[SevenNet-0 (machine-learned potential)] SnGe₃C₂ (Cm), pressurized to 8 GPa (remark: doubtful: it relaxed to a cell whose proportions differ from the given one's by over 8%): lowest ω_opt(Γ) (< 0 if imaginary) = 63.84 1/cm
[r2SCAN] Cs2LiCdF6 (I4/mmm): polycrystalline shear modulus in the Voigt-Reuss-Hill approximation = 10.12 GPa, Young's modulus (Voigt–Reuss–Hill average) = 28.05 GPa, VRH Poisson's ratio = 0.386, longitudinal sound speed in the polycrystalline material = 3.283 km/s, vt (polycrystal) = 1.414 km/s, θD from elastic constants = 187.3 K
[r2SCAN] Ga₅PAs₄ (I-4): calculated energy gap = 1.23 eV; vs measured: Ga5PAs4 (alloy, F-43m): band gap 1.62 eV (300 K)
[HSE12] VPd (Pmma), uniaxially strained by +1.5% along [100], zero transverse strain: N(E) within ~0.2 eV of EF = 0.875 states/eV per atom, Fermi-surface average of vF = 4.109 10⁵ m/s, total energy per atom referenced to zero strain = 3.178 meV/atom, axial stress under uniaxial loading (tensile positive) = 4.884 GPa
[PBEsol] Li₄Pd₄Ge (I4/mmm): volume = 13.4 Å3/atom
[r2SCAN] La₂Rh₄CoNiB₂ (I4/mmm): density = 9.284 g/cm³, mean nearest-neighbor separation = 2.256 Å, cell length a = 6.027 Å, unit cell dimension c = 8.162 Å, mean bond length between the Co site and its 2 nearest neighbours = 2.029 Å
[PBEsol] KNbS₃ (Amm2): polycrystalline shear modulus in the Voigt-Reuss-Hill approximation = 18.35 GPa, Young's modulus (Voigt–Reuss–Hill average) = 48.54 GPa, VRH Poisson's ratio = 0.323, longitudinal sound speed in the polycrystalline material = 4.614 km/s, vt (polycrystal) = 2.360 km/s, θD from elastic constants = 276.7 K
[PET-OMAD-S (machine-learned potential)] In2NbVO8 (P2): volume = 11.5 Å3/atom
[PBEsol+U] ScAuO₂ (P6₃/mmc) (remark: without LO-TO splitting): maximum zone-center phonon frequency (no LO-TO splitting) = 690 1/cm
[vdW-DF-cx] NaAsS2 (R-3m) (remark: without LO-TO splitting): maximum zone-center phonon frequency (no LO-TO splitting) = 284 1/cm
[PBEsol+SOC] TaMoCN (R3m) (remark: doubtful: it includes the strain energy of another functional's geometry): heat of formation = -0.54 eV per atom
[r2SCAN+SOC] Sr₂FeCuO₆ (R-3): net spin moment = 0.43 μB per atom
[rVV10] In₂AlGaO₆ (Cm): volume = 12.8 Å3/atom
[r2SCAN+rVV10] HfSSe (P-3m1): cell length a = 3.690 Å, unit cell dimension c = 12.10 Å, density = 6.740 g/cm³, mean nearest-neighbor separation = 2.584 Å; vs measured: a = 3.694 Å (CdI2 type)
[PBEsol] AuAgCl₆ (P312), strained +3.38% in shear between [0001] and [1-100] (remark: without LO-TO splitting): maximum zone-center phonon frequency (no LO-TO splitting) = 302 1/cm
[r2SCAN] TiRhAg₂ (I4/mmm) (remark: doubtful): lowest ω_opt(Γ) (< 0 if imaginary) = 34.60 1/cm
[SevenNet-l3i5 (machine-learned potential)] marcasite-type osmium diphosphide: volume = 14.9 Å3/atom; vs measured: volume 14.45 Å³/atom (120 K, diffraction)
[r2SCAN+D3(BJ)] HfTeSe (C2/m), pressurized to 4 GPa: volume = 25.5 Å3/atom
[PBEsol] Al4NAs2Sb (I-4): volume = 20.1 Å3/atom
[PET-OMAD-S+D3(BJ) (machine-learned potential)] BeZn₃Te₄ (P-43m): volume = 25.5 Å3/atom
[PBEsol] CrCo₂ (P6₃/mmc): N(E) within ~0.2 eV of EF = 1.083 states/eV per atom, polycrystalline shear modulus in the Voigt-Reuss-Hill approximation = 144.5 GPa, Young's modulus (Voigt–Reuss–Hill average) = 369.7 GPa, C11 = 490.7 GPa, C12 = 206.4 GPa, C13 = 138.6 GPa
[PBEsol] Ca3Se2Te (P-3m1): C13 = 31.85 GPa, C33 = 79.35 GPa, C44 = 38.57 GPa, VRH Poisson's ratio = 0.232, longitudinal sound speed in the polycrystalline material = 4.648 km/s, vt (polycrystal) = 2.745 km/s
[HSE06] Cu2GeS3 (Imm2), -1.5% uniaxial strain along [010] (remark: doubtful): calculated minimum vertical band gap = 0.750 eV; vs measured: unstrained Cu2GeS3 (Cc): band gap 1.59 eV (exciton photoluminescence)
[MACE-MPA-0 (machine-learned potential)] FeMoAl (P-3m1) (remark: not the ground state): bulk modulus B0 = 187 GPa